Calculated properties

When hexagonal Ti4GaC2Bi [P-6m2, No. 187] is calculated with PBE, the average volume per atom is 15 Å³/atom.
When tetragonal Gd2PbSe4 [I-42d, No. 122] is calculated with PBE+U, the total magnetic moment per atom is 0.0 μB per atom.
When tetragonal HfGeO4 [P-4m2, No. 115] is calculated with PW91, the me* is 0.23 m₀.
We ran PBEsol on monoclinic Zr2Ta5C7 [C2/m, No. 12] and found that its average volume per atom is 11 Å³/atom.
When hexagonal AlSn [P-6m2, No. 187] (-4.5% uniaxial strain along [0001], other dimensions held) is calculated with WC, the D(E) averaged from about 0.2 eV below to about 0.2 eV above EF is 0.376 states/eV per atom.
When monoclinic Pb3Ti2SnO9 [Cm, No. 8] (-2% uniaxial strain along [001]) is calculated with BLYP, the energy difference ΔE with respect to the unstrained lattice is 1.533 meV per atom and the tension-positive uniaxial stress is -1.625 GPa.
We ran PBEsol on monoclinic Pb4Mg4S7Se [Cm, No. 8] (-0.5% biaxial strain in the (100) plane) and found that its me* is 0.67 m₀.
We ran r2SCAN on LiCuO [C2/c] (at 2.5 GPa) and found that its theoretical bandgap is 0.5 eV.
We ran PBE0@PBE on monoclinic Ga2Al5As7 [C2, No. 5] (+3% biaxial strain in the (100) plane) and found that its theoretical direct band gap is 2.400 eV.
We ran PET-OMat-S (machine-learned potential) on orthorhombic Y2ScNb [Pmm2, No. 25] and found that its Voigt–Reuss–Hill shear modulus is 27.94 GPa, its E_VRH is 72.27 GPa, its Voigt-Reuss-Hill Poisson ratio ν_VRH is 0.294, its longitudinal sound velocity vl (polycrystalline) is 4.341 km s⁻¹, its S-wave velocity of the polycrystalline material is 2.346 km s⁻¹ and its Debye temperature from elastic wave velocities is 263.8 K.
When rhombohedral Pb3LaTa3O12 [R3m, No. 160] (-1% uniaxial strain along [0001]) is calculated with PBEsol, the a is 5.673 Å, the unit cell dimension c is 26.75 Å, the crystal density is 9.990 g cm⁻³, the mean distance to the closest neighbouring atom is 2.059 Å, the shortest bond length from Pb to its first coordination sphere is 2.412 Å and the maximum first-shell bond length around lead is 2.979 Å.
When Mn5SbO8 [R-3m] is calculated with PBE+U, the a is 6.235 Å and the unit cell dimension c is 15.75 Å.
When orthorhombic Al4P2AsSb [Amm2, No. 38] is calculated with PBEsol+D3(BJ), the me* is 0.27 m₀.
When trigonal Hg2BeTe3 [P3m1, No. 156] is calculated with PBEsol, the incompressibility is 45 GPa.
When GaAs [P63mc] (on the lattice of GaP) is calculated with PBEsol, the frequency of the lowest Γ-point optical mode (negative values denote imaginary frequencies) is 32.96 cm⁻¹.
When monoclinic CdZn3O4 [C2/m, No. 12] is calculated with SevenNet-l3i5 (machine-learned potential) (remark: without LO-TO splitting), the highest Γ-point phonon frequency is 474 cm⁻¹.
We ran LDA on rhombohedral Nb2Si3C3Sn2 [R3m, No. 160] and found that its D(E) averaged from about 0.2 eV below to about 0.2 eV above EF is 0.572 states/eV per atom.
When h-BN (-1% biaxial strain in the (0001) plane) is calculated with non-SCC DFTB+LJ (tight binding), the me* is 0.55 m₀.
We ran WC on cubic Ag2YAuCl6 [Fm-3m, No. 225] (remark: doubtful: the gap is so narrow that the bands may be crossed or inverted) and found that its theoretical direct band gap is 0.630 eV.
In experiments on In2S3 (R-3c), a = 6.561, c = 17.57 Å (diffraction). In experiments on In2S3 (I41/amd), the density is 4.63 g/cm³. When rhombohedral In2S3 [R-3c, No. 167] is calculated with PBE, the a is 6.666 Å, the unit cell dimension c is 17.89 Å, the crystal density is 4.715 g cm⁻³, the mean distance to the closest neighbouring atom is 2.594 Å, the shortest bond length from S to its first coordination sphere is 2.594 Å and the maximum first-shell bond length around sulfur is 2.735 Å.
We ran PBE on K4Na4SiGe3As8 [C2] (-3.6% biaxial strain in the (001) plane, other dimensions held) (remark: doubtful) and found that its harmonic mean of the directional hole effective masses is 1.086 m₀.
Experiment gives ZnS (F-43m) a band gap of 3.6 eV (sphalerite). We ran HSE06 on zinc blende ZnS and found that its theoretical bandgap is 3.3 eV.
When rhombohedral Cd3Hg2Te5 [R3m, No. 160] (at 1 GPa) is calculated with PBE, the theoretical bandgap is 0.0 eV.
When trigonal Ga2AlN3 [P3m1, No. 156] (+3% biaxial strain in the (0001) plane, other dimensions held) is calculated with PBE, the harmonic mean of the directional hole effective masses is 0.441 m₀, the energy difference ΔE with respect to the unstrained lattice is 26.96 meV per atom and the ⟨σ∥⟩ (tension positive) is 12.05 GPa.
We ran PBEsol on monoclinic In2Al5AsSb4P2 [Cm, No. 8] (+1% uniaxial strain along [100]) and found that its maximum first-shell bond length around phosphorus is 2.584 Å and its average strain perpendicular to the loading direction is -0.322 %.
When monoclinic Mn2Cu3NiO6 [C2/m, No. 12] is calculated with r2SCAN, the total magnetic moment per atom is 0.8 μB per atom.
We ran HSE06 on orthorhombic GaVO4 [Cmmm, No. 65] and found that its theoretical direct band gap is 1.721 eV.
When orthorhombic HfTa2NbC4 [Cmmm, No. 65] (+3% uniaxial strain along [100]) is calculated with r2SCAN+rVV10, the average volume per atom is 12 Å³/atom.
We ran SCAN on monoclinic LiAgP2Se6 [C2, No. 5] (remark: doubtful: it includes the strain energy of another functional's geometry) and found that its formation energy is -0.3 eV per atom.
We ran PBEsol on tetragonal Cu10Hg2Sb4S13 [I-42m, No. 121] (+2% biaxial strain in the (001) plane) and found that its average volume per atom is 20 Å³/atom.
We ran PBEsol on orthorhombic TiCoIr [Imma, No. 74] and found that its theoretical bandgap is 0.0 eV.
We ran PBE on 2H-AgInO2 (-2% biaxial strain in the (0001) plane) and found that its ε⊥ (normal to the (0001) plane) is 1.072 %.